Calculated properties

Task: estimate the r2SCAN result for L12 Co3Ta (Pm-3m, no. 221).
Answer: density of states within about 0.4 eV of the Fermi energy 0.934 states/eV per atom

Task: estimate the HSE06 result for Ge substituting for As (next to 1 As and 3 Re) in As7Re3 (Im-3m, no. 229) (1 in every 28 substituted) (remark: doubtful: it includes the strain energy of another functional's geometry).
Answer: energy of substitution -0.76 eV

Task: estimate the PBEsol result for NiPtTa5Ti (Pmm2, no. 25).
Answer: bulk modulus K 221 GPa

Task: estimate the r2SCAN result for neutral antisite In on the Au sublattice (site 2 of 2) in Au4In2Pd (Cmmm, no. 65) (28-atom simulation cell).
Answer: density of states within about 0.4 eV of the Fermi energy 0.352 states/eV per atom

Task: estimate the WC result for Pd3W(100) (I4/mmm, no. 139) (thickness t = 5.8 Å) (remark: doubtful: it includes the strain energy of another functional's geometry).
Answer: surface formation energy 2.63 J/m²

Q: What does r2SCAN+rVV10 give for Ac4CoCl5 (Immm)?
A: The E_form is -1.89 eV per atom.

Task: estimate the PBEsol+U+D4 result for a two-dimensional crystal of B2O6U (C2/c, no. 15) (1 monolayer).
Answer: VBM depth below vacuum 8.23 eV

Task: estimate the HSE06 result for La2Sb (Pnma).
Answer: density of states within about 0.4 eV of the Fermi energy 0.851 states/eV per atom

Task: estimate the r2SCAN result for neutral antisite Mg on the Pt sublattice (next to 5 Mg and 4 Zr) in Mg3Pt2Zr (Pmc21, no. 26) (24-atom simulation cell).
Answer: mean radial shift ⟨Δr⟩ of the defect's first neighbours (negative if inward) 0.143 Å and largest displacement of a host atom 0.273 Å

Q: What does BLYP give for Ag substituting for Rh (next to 12 Nb and 2 Rh) in Nb13Rh3 (Amm2, no. 38) (1 in every 6 substituted)?
A: The density of states within about 0.4 eV of the Fermi energy is 0.881 states/eV per atom.

Task: estimate the r2SCAN result for the (001) surface of TiVO4 (C2/m) (18.5 Å film).
Answer: computed band gap Eg 0.24 eV

Task: estimate the sX-LDA result for a two-dimensional crystal of GaRhSe3 (P21/m, no. 11) (1 monolayer).
Answer: VBM depth below vacuum 6.16 eV

Task: estimate the r2SCAN+D3(BJ) result for the (110) surface of Ti3IrRh2 (P4/mmm) (8.2 Å film).
Answer: work function 4.37 eV

Q: What does GAM give for MnCoGe (Pnma)?
A: The magnetic moment is 1.33 μ_B/atom.
Measurements on it find a net moment of 1.29 μB/atom.

Task: estimate the PET-OMat-S (machine-learned potential) result for Mo8NbTa2(001) (C2/m, no. 12) (thickness t = 13.7 Å).
Answer: surface formation energy 3.12 J/m²

Task: estimate the r2SCAN+D3(BJ) result for Se substituting for I (site 3 of 3) in I6LuSb (C2, no. 5) (1 in every 24 substituted).
Answer: unit-cell edge length a 7.436 Å, unit cell dimension b 12.84 Å, lattice parameter c 7.392 Å, average distance from the dopant site to its 2 nearest neighbors 2.732 Å and relative change in mean atomic volume -0.855 %

Q: What does PBEsol give for neutral interstitial Ta in O4TaV (P2/c, no. 13) (24-atom supercell, elemental reference states) (remark: doubtful)?
A: The formation energy E_f is 0.26 eV.

Task: estimate the r2SCAN result for CaGeO3 perovskite (Pnma).
Answer: unit-cell edge length a 5.286 Å, unit cell dimension b 7.448 Å and lattice parameter c 5.261 Å
Experiment gives it a = 5.27 Å (single crystal, 295 K, single-crystal XRD, on the paper's own axes).

Task: estimate the HSE06 result for Co4ZrNbGe4 (Cmmm).
Answer: average volume per atom 13.8 Å³/atom

Q: What does r2SCAN+rVV10 give for the (110) surface of MgTiCuIn (P4mm) (10.7 Å film)?
A: The surface formation energy is 1.38 J/m².

Q: What does HSE06 give for a neutral missing Sc atom in SbSc2Te (R-3m, no. 166) (28-atom simulation cell)?
A: The density of states within about 0.4 eV of the Fermi energy is 0.330 states/eV per atom.

Q: What does LDA give for O substituting for N in a sheet of AtHfN (1 in every 8 substituted) (remark: doubtful)?
A: The work function is 3.57 eV.

Task: estimate the PBEsol result for a substitutional Ga atom in hexagonal close-packed Al (1 in every 48 substituted).
Answer: density of states within about 0.4 eV of the Fermi energy 0.443 states/eV per atom

Task: estimate the vdW-DF2 result for a two-dimensional crystal of AlGeTe3 (Cmc21, no. 36) (2-layer slab).
Answer: work function 5.41 eV

Q: What does AM05 give for the (110) surface of Ba2YNbO6 (Fm-3m) (11.9 Å film)?
A: The E_vac − E_CBM is 2.07 eV.

Task: estimate the HSE06 result for the (100) surface of MgLaZn2In (I-4m2) (6.6 Å film) (remark: doubtful: it includes the strain energy of another functional's geometry).
Answer: surface formation energy 1.08 J/m²

Q: What does HSE06+D3 give for AlGaInSe3 (Cm, no. 8)?
A: The average volume per atom is 26.8 Å³/atom.

Q: What does r2SCAN give for O substituting for N (site 3 of 3) in Ga4N3P (Pm, no. 6) (1 in every 12 substituted)?
A: The energy of substitution is -1.20 eV.

Task: estimate the HSE06 result for CoFeSi(10-10) (P-62m, no. 189) (thickness t = 10.1 Å) (remark: doubtful: the run may have ended in a false, metastable or unconverged electronic or spin state).
Answer: work function 4.32 eV

Q: What does MS-B86bl give for CGa3P3Si (Pm, no. 6)?
A: The E_form is -0.10 eV per atom.

Task: estimate the LAK result for PtS2Se4Sn2 (C2/m, no. 12) (remark: doubtful: it includes the strain energy of another functional's geometry).
Answer: E_form -0.38 eV per atom

Task: estimate the PBEsol result for the (110) surface of LaInOSe2 (Aem2) (5.3 Å film).
Answer: computed band gap Eg 1.77 eV